Computed values

Formula, Space group, Case, Method, Remark, Result, experiment
GeSi2N4, "Pm, #6", "neutral point defect V_N (site 2 of 8), supercell size: 28 atoms, reference: pure elements", SevenNet-0 (machine-learned potential), -, formation energy 3.0 eV, -
ordered K0.5Na0.5I, "R-3m, #166", -, PBE+D4, -, calculated smallest direct gap 3.839 eV, -
Fe2Co3, "I4/mmm, #139", "(001) facet, 7.1 Å thick film", PBE, -, spin polarisation near the Fermi level -58.01 %; largest spin moment on one atom 2.636 μB, -
MnP-type PtSi, -, "(001) facet, 8.9 Å thick film", PBE, -, density of states within about 0.2 eV of the Fermi level 0.381 states/eV per atom, -
BiSi2NbO8, "I-4m2, #119", "(100) facet, 3.4 Å thick film", r2SCAN, -, mean distance to the nearest neighbour 1.706 Å; distance between the film's outermost nuclei 2.562 Å; shortest distance between two atoms 1.607 Å, -
B1 PbSe, -, "neutral point defect Se_Pb, supercell of 32 atoms", r2SCAN, -, mean outward shift of the defect site's first shell of neighbours -0.010 Å; largest shift of a host atom 0.010 Å, -
TiSi2O6, "C222, #21", "point defect Ta_Ti, on 1 of 4 sublattice sites", PBE, -, net spin moment of the cell 1 μB; largest spin moment on one atom 0.578 μB, -
PbCl2-type ThS2, Pnma, -, HSE03, -, calculated widest gap near the Fermi level 1.651 eV; calculated gap between filled and empty levels 1.651 eV, -
MgCd2Zn3O6, "Cm, #8", -, SevenNet-l3i5 (machine-learned potential), -, shear modulus (Hill average) 29.66 GPa; Young's modulus (Hill average) 81.82 GPa; highest zone-centre vibration of the computed cell 544.6 cm⁻¹; energy of mixing from MgZnO2 and CdZnO2 in the R3m structure -1.422 meV/atom; Poisson's ratio (Hill average) 0.379; longitudinal speed of sound in a polycrystal 5.302 km/s, -
Nb3SnS8, "Imm2, #44", "neutral point defect V_S (site 3 of 4), supercell size: 24 atoms, reference: pure elements", PET-OMAD-S (machine-learned potential), doubtful: it includes the strain energy of another functional's geometry, formation energy 2.6 eV, -
CuTaO3, R-3c, "(11-20) surface, 7.8 Å film", PBEsol, -, ionization potential 5.7 eV, -
ordered TiGe0.5Si1.5, "C2, #5", -, SevenNet-0 (machine-learned potential), -, volume 15 Å³/atom, -
ordered Ge0.5Si0.5O2, "Cmmm, #65", "(010) facet, 12.3 Å thick film", PET-OMAD-S (machine-learned potential), -, surface energy 1.1 J/m2, -
Cd2Mg6Hg2S8TeSe, "Pm, #6", -, PBEsol, -, formation energy -0.9 eV/atom, -
TaTiSi2, Cmmm, "(100) surface, 7.1 Å film", revPBE, doubtful: it includes the strain energy of another functional's geometry, surface energy 1.8 J/m2, -
PtSn4, Ccce, "(001) surface, 6.4 Å film", PBEsol, -, work function 4.1 eV, "PtSn4 (orthorhombic PtSn4, Ccce): work function 4.7 eV (film, (010) face, photoemission secondary electron cut-off)"
TaNbO5, "Pmn2_1, #31", "point defect As_O (next to 2 Nb and 1 Ta), on 1 of 20 sublattice sites", PBE, "doubtful: the moment doesn't fit the electron count, so bands are partly filled on this k-mesh", net spin moment of the cell 0.623 μB; largest spin moment on one atom 0.160 μB, -
LaOs2Si2, "I4/mmm, #139", "(100) facet, 4.2 Å thick film", PBEsol, -, density of states within about 0.2 eV of the Fermi level 1.065 states/eV per atom, -
TaNbN2, Imm2, "O substituting for N (next to 4 Nb and 2 Ta), 1 in 16", r2SCAN, -, lattice constant a 2.944 Å; lattice constant b 11.54 Å; lattice constant c 5.100 Å; mean distance from the doped site to its 6 nearest neighbours 2.248 Å; change in volume per atom 0.097 %, -
AlBAs2, "R3m, #160", "(11-20) facet, 9.1 Å thick film", PBE, doubtful: it includes the strain energy of another functional's geometry, surface energy 0.5 J/m2, -
Sr2HfSnO6, "I4/m, #87", "point defect Al_Sn, on 1 of 4 sublattice sites", PBE, -, calculated widest gap near the Fermi level 4.387 eV; calculated gap between filled and empty levels 0.000 eV, -
ordered InSb0.75As0.25, "P-43m, #215", -, MACE-MPA-0 (machine-learned potential), -, Vickers hardness (empirical estimate) 2.687 GPa; longitudinal speed of sound in a polycrystal 3.513 km/s; transverse speed of sound in a polycrystal 1.814 km/s; elastic Debye temperature 185.7 K, -
Hf2Ta3C5, "C2/m, #12", "neutral point defect H_i, supercell of 30 atoms", PBE, -, density of states within about 0.4 eV of the Fermi level 0.248 states/eV per atom, -
Al2PAs, P-4m2, "neutral Al vacancy, 32-atom cell", PBEsol, -, mean outward shift of the defect site's first shell of neighbours -0.140 Å; largest shift of a host atom 0.265 Å, -
MgZn3Ge4O12, "C2, #5", -, PBE, -, volume 12 Å³/atom, -
Tl2O, "R-3m, #166", "ultrathin sheet, 1L", rev-vdW-DF2, -, electron affinity 4.2 eV, -
ZnInAlO4, "R3m, #160", -, r2SCAN, -, volume 11 Å³/atom, -
GaAl2As2P, "P3m1, #156", "(11-20) facet, 5.9 Å thick film", PBEsol, -, electron affinity 5.1 eV, -
beta-CsCl, -, -, PBEsol, -, volume 41 Å³/atom, volume 43.24 Å³/atom (diffraction)
ThTiB4, "Cmmm, #65", "neutral point defect V_Th, supercell of 24 atoms", r2SCAN, -, density of states within about 0.4 eV of the Fermi level 0.331 states/eV per atom, -
cubic LaOF, "F-43m, #216", "(110) facet, 10.2 Å thick film", LDA, -, electron affinity 1.2 eV, -
Sb2Te3, "Pnma, #62", -, PBE+D3(BJ), -, lattice constant a 12.49 Å; lattice constant b 4.218 Å; lattice constant c 12.02 Å; density 6.572 g/cm³; mean distance to the nearest neighbour 2.911 Å; mean spacing of the layers 6.244 Å, "Sb2Te3 (rhombohedral, R-3m): density 6.5 g/cm³"